Calculated properties

| compound | space group | case | lab value | functional | V/N [A^3/atom] |
|---|---|---|---|---|---|
| WS₃ | P4/ncc, no. 130 | - | - | PBE+D3(BJ) | 23.4 |
| ScGaN₂ | Cm, no. 8 | - | - | PET-OMat-S (machine-learned potential) | 13.1 |
| InGaS3 | P63/mmc | - | - | GGA-PBE | 21.8 |
| KBiHf2O6 | P4/mmm | - | - | GGA-PBEsol | 13.6 |
| AgO4I | I-42m | -1% biaxial strain in the (001) plane | unstrained AgO4I (I41/a): volume 14.51 Å³/atom (diffraction) | vdW-DF-C09 | 15.2 |
| Na₂LiAlF₆ | Fm-3m, no. 225 | - | Na2LiAlF6 (P21/c): volume 10.65 Å³/atom (diffraction) | GGA-PBE | 11.1 |
| HfZrTa₂Te₈ | P2/m, no. 10 | uniaxially strained by -1.2% along [010] | - | PBE+D3(BJ) | 26.5 |
| Y3InN4 | Pm-3m | - | - | PET-MAD-S 1.6 (machine-learned potential) | 14.3 |
| GeBiSbTe₄ | R3m, no. 160 | -1.5% (0001) biaxial strain | - | DFT-LDA | 29.9 |
| GeSi₁₃ | R3m, no. 160 | +2.4% (0001) biaxial strain | - | PET-OMat-S (machine-learned potential) | 21.4 |
| MnCo₄Ni₃ | P-4m2, no. 115 | uniaxially strained by +1% along [001] | - | GGA-PBE | 11.2 |
| Fe7Co | Im-3m | +1% biaxial strain in the (001) plane | - | r²SCAN | 11.6 |